Computed values

Task: estimate the DFT-PBE result for SnSi2C3 (P3m1).
Answer: a 3.264 Å, unit cell dimension c 16.12 Å, density 4.709 g cm⁻³ and avg. NN distance r_NN 1.931 Å

Experiment gives CuCl (P63mc) a = 3.91, c = 6.42 Å (wurtzite, high-temperature phase). Experiment gives CuCl (zincblende, F-43m) a density of 4.137 g/cm³ (298 K).
Task: estimate the DFT-r2SCAN result for beta-cuprous chloride.
Answer: a 3.760 Å, unit cell dimension c 6.277 Å, density 4.278 g cm⁻³ and avg. NN distance r_NN 2.296 Å

Task: estimate the DFT-PBE result for Nb8Al2C3N3 (No. 164) (+2.25% uniaxial strain along [0001]).
Answer: a 3.102 Å, unit cell dimension c 24.92 Å, density 7.002 g cm⁻³, avg. NN distance r_NN 2.277 Å, shortest center-to-vertex distance in the Nb coordination polyhedron 2.146 Å and distance from niobium to the furthest atom in its first coordination sphere 2.275 Å

Experiment gives HfCo (Pm-3m) a = 3.165 Å (primitive cubic, powder, mechanically alloyed).
Task: estimate the DFT-PBEsol result for CsCl-type HfCo (remark: not the ground state).
Answer: a 3.105 Å, density 13.17 g cm⁻³ and avg. NN distance r_NN 2.689 Å

Experiment gives CdCr2Se4 (Fd-3m) a = 10.721 Å (spinel) and a density of 5.68 g/cm³ (spinel).
Q: What does DFT-PBE give for cadmium chromium selenide spinel?
A: The a is 10.87 Å, the density is 5.511 g cm⁻³ and the avg. NN distance r_NN is 2.571 Å.

Q: What does PBE+D3(BJ) give for AuVO2 (gold vanadium oxide) (No. 166) (+1.5% uniaxial strain along [0001])?
A: The a is 2.811 Å, the density is 8.608 g cm⁻³, the avg. NN distance r_NN is 2.150 Å, the shortest center-to-vertex distance in the O coordination polyhedron is 1.930 Å, the distance from oxygen to the furthest atom in its first coordination sphere is 1.930 Å and the mean strain normal to the load axis is -0.053 %.

Task: estimate the DFT-PBEsol result for ordered Sr0.5Ca0.5Mg2 (No. 186).
Answer: a 6.309 Å, unit cell dimension c 10.10 Å, density 2.146 g cm⁻³, avg. NN distance r_NN 3.286 Å, shortest center-to-vertex distance in the Mg coordination polyhedron 3.117 Å and distance from magnesium to the furthest atom in its first coordination sphere 3.192 Å

In the lab, Tb3FeGaS7 (P63) shows a = 9.633 Å (powder XRD).
Task: estimate the DFT-PBE result for Tb3FeGaS7 (P63).
Answer: a 9.646 Å and unit cell dimension c 6.149 Å

Task: estimate the DFT-PBEsol result for Hf2Ni2GeSi3 (No. 6).
Answer: a 6.010 Å, b 2.952 Å, unit cell dimension c 6.701 Å, density 8.817 g cm⁻³, avg. NN distance r_NN 2.435 Å and angle β between the conventional lattice vectors a and c 90.26 degrees

Q: What does rev-vdW-DF2 give for BeAg2SiC2 (No. 187)?
A: The a is 3.094 Å, the unit cell dimension c is 9.293 Å, the density is 5.968 g cm⁻³ and the avg. NN distance r_NN is 2.060 Å.

Task: estimate the DFT-PBE result for MgY2SnS6 (magnesium yttrium tin sulfide) (No. 187).
Answer: a 4.407 Å, unit cell dimension c 14.64 Å, density 3.461 g cm⁻³ and avg. NN distance r_NN 2.542 Å

Task: estimate the DFT-PBE result for HfZr4TiN6 (Cm).
Answer: a 12.16 Å, b 3.153 Å, unit cell dimension c 7.700 Å, density 8.000 g cm⁻³, avg. NN distance r_NN 2.245 Å and angle β between the conventional lattice vectors a and c 108.3 degrees

Task: estimate the DFT-PBE result for ZrMoN2 (P-3m1) (+3% biaxial strain in the (11-20) plane).
Answer: a 3.020 Å, unit cell dimension c 6.005 Å, density 7.729 g cm⁻³, avg. NN distance r_NN 2.254 Å, shortest center-to-vertex distance in the Mo coordination polyhedron 2.226 Å and distance from molybdenum to the furthest atom in its first coordination sphere 2.238 Å

Q: What does DFT-r2SCAN give for ordered Ta0.75Nb0.25C (No. 12) (+1% uniaxial strain along [001])?
A: The a is 10.47 Å, the b is 3.155 Å, the unit cell dimension c is 5.533 Å, the density is 12.63 g cm⁻³, the avg. NN distance r_NN is 2.232 Å and the shortest center-to-vertex distance in the Nb coordination polyhedron is 2.252 Å.

Task: estimate the DFT-PBEsol result for the Fe-Co-Ni compound Fe2CoNi (No. 99).
Answer: a 2.482 Å, unit cell dimension c 20.99 Å, density 8.832 g cm⁻³, avg. NN distance r_NN 2.475 Å, shortest center-to-vertex distance in the Fe coordination polyhedron 2.462 Å and distance from iron to the furthest atom in its first coordination sphere 2.488 Å

Q: What does DFT-PBE give for RuCoPt2Si8 (P2/m) (at 2.5 GPa)?
A: The a is 7.032 Å, the b is 3.914 Å, the unit cell dimension c is 6.905 Å, the density is 7.201 g cm⁻³, the avg. NN distance r_NN is 2.363 Å and the mean distance between the platinum site and the 8 closest atoms is 2.498 Å.